Simulation summary

We ran DFT (r2SCAN) on Re4CoOs2Ir (Amm2) and found that its shear modulus of elasticity is 235 GPa and its Young's modulus of elasticity is 587 GPa.
When ThBa2Te4 (Cmmm) is calculated with r²SCAN+rVV10, the volume is 46.6 A^3/atom.
When cubic cesium europium chloride is calculated with DFT (PBE), the ΔHf is -2.29 eV atom⁻¹.
We ran DD-r²SCANH with spin-orbit coupling on zinc aluminum telluride (I-42m) and found that its calculated energy gap is 1.91 eV.
When Fe2Mn2Sr4O9 (I4mm) is calculated with DFT (r2SCAN), the net magnetization is 0.35 Bohr magnetons per atom.
We ran r²SCAN+U+rVV10 on PdMnCl6 (P-31m) (remark: the magnetic order is undecided) and found that its largest atomic magnetic moment is 4.45 μ_B, its volume magnetization μ0M is 0.00 T and its ferromagnetic stabilization energy relative to the lowest competing magnetic order is 0.0 meV per magnetic atom.
When VCa3N3 (P6_3/m) is calculated with r²SCAN+rVV10, the volume is 16.4 A^3/atom. In the lab, VCa3N3 (Cmcm) shows a volume of 16.02 Å³/atom (diffraction).
When Ta2Sr4O9 (P-3m1) is calculated with DFT (PBE), the net magnetization is 0.00 Bohr magnetons per atom.